## rhombohedral Ir3VO6 (R3, no. 146)
rev-vdW-DF2 results
maximum local spin moment: 1.784 μB

## monoclinic H2InCrO4 (Pm, no. 6)
AM05 results
maximum local spin moment: 2.418 μB

## epsilon-Ag2V4O11
r²SCAN results
maximum local spin moment: 0.000 μB

## tetragonal Ba2TiRuO6 (P4/mmm, no. 123), -0.5% isotropic strain within the (001) plane
WC results
remark: doubtful
maximum local spin moment: 0.000 μB

## trigonal CaMn2Sb2 (P-3m1, no. 164)
r²SCAN results
maximum local spin moment: 4.242 μB
measured: ordered moment 2.8 μB (trigonal CaAl2Si2-type, for Mn, neutron diffraction)

## trigonal Sr3ZrTiRuO9 (P3m1, no. 156), -0.8% axial strain in the [0001] direction
HSE results
remark: doubtful: the run may have ended in a false, metastable or unconverged electronic or spin state
maximum local spin moment: 1.158 μB

## MgCoGeO4 (Imma), +0.5% biaxial strain in the (010) plane
DFT-LDA results
maximum local spin moment: 2.486 μB

## orthorhombic BaSrMn2O5 (Pmc21, no. 26), ferromagnetic (010) planes stacked antiferromagnetically
GGA-PBEsol results
maximum local spin moment: 3.733 μB

## orthorhombic Tl5MnO4 (Pmn21, no. 31)
r²SCAN results
maximum local spin moment: 3.640 μB

## orthorhombic HfTi2VO8 (Imm2, no. 44)
r²SCAN+rVV10 results
maximum local spin moment: 0.989 μB

## spinel Co3O4, P = 8 GPa
GGA-PBEsol results
remark: doubtful
maximum local spin moment: 2.117 μB
measured: Co3O4 (spinel, Fd-3m) at ambient pressure: ordered moment 3.26 μB (powder, for Co, 4.2 K, neutron diffraction)

## GdNiPb (Pnma)
PBE+U results
maximum local spin moment: 6.930 μB

## monoclinic Mn3Ag2GaO8 (P2/c, no. 13)
r²SCAN results
maximum local spin moment: 3.890 μB

## rutile FeF2 (P42/mnm, no. 136), +2% isotropic strain within the (001) plane
rSCAN results
maximum local spin moment: 3.437 μB
measured: unstrained FeF2 (P42/mnm): ordered moment 4 μB (for Fe, 23 K)

## rutile NiF2
GGA-PBE results
maximum local spin moment: 1.705 μB
measured: ordered moment 2 μB (rutile, for Ni)

## orthorhombic Eu3Pd5Si (Imma, no. 74)
PBE+U results
maximum local spin moment: 6.740 μB

## monoclinic Ni2Te3O8 (C2/c, no. 15)
r²SCAN results
maximum local spin moment: 1.680 μB

## hexagonal PdNi (P-6m2, no. 187), ferromagnetic (10-11) planes stacked antiferromagnetically
GGA-PBE results
maximum local spin moment: 0.723 μB
relative energy E_rel (FM-initialized state taken as zero): 56.33 meV per Ni atom

## monoclinic H4MnO2BrCl (Cm, no. 8), +1% axial strain in the [010] direction
HSE results
maximum local spin moment: 4.599 μB

## orthorhombic EuTiCo11 (Imm2, no. 44)
PBE+U results
maximum local spin moment: 6.720 μB

## Zr2Co3Pd3 (P63/mmc)
GGA-PBE results
maximum local spin moment: 1.040 μB

## Bi2FeAlO6 (R3)
mBJ results
remark: not the ground state
maximum local spin moment: 4.125 μB

## monoclinic H4NiO2Cl2 (C2/m, no. 12)
GGA-PBE results
maximum local spin moment: 1.547 μB

## CuMnMo2O8 (P-1)
r²SCAN results
maximum local spin moment: 4.390 μB